Computed values

formula & space group & case & experiment & theory & remark & result \\
\hline
CaIrN & P4$_{2}$/mmc & - & - & r²SCAN & - & calculated electronic band gap 0.0 eV \\
rock salt GaN & Fm$\bar{3}$m & uniaxial strain ε = -1% along [001] & unstrained GaN (P63mc): volume 11.52 Å³/atom (diffraction) & GFN1-xTB (tight binding) & - & volume 11 Å3/atom \\
Ti2Cr & Cmcm & - & - & optB86b-vdW & doubtful: it includes the strain energy of another functional's geometry & formation energy 0.0 eV/atom \\
CaPd$_{2}$PGe & I4mm & - & - & r2SCAN+rVV10 & - & formation energy -0.8 eV/atom \\